elpasolite cesium lithium lanthanum chloride was studied in DFT-LDA, where its volume equals 28 Å3/atom.

Within DFT (PBEsol), Ti5NbN6 in C2/m (-3% biaxial strain in the (001) plane) is found to have a volume of 9 Å3/atom.

Within SevenNet-0 (machine-learned potential), LaZn5 in P6/mmm (-0.8% biaxial strain in the (0001) plane) is found to have a volume of 18 Å3/atom. In the lab, unstrained LaZn5 (P6/mmm) shows a volume of 18.36 Å³/atom (296 K, diffraction).

ordered Si₀.₅Sn₀.₅ in Fm3̄m was studied in GFN1-xTB (tight binding), where its volume equals 20 Å3/atom.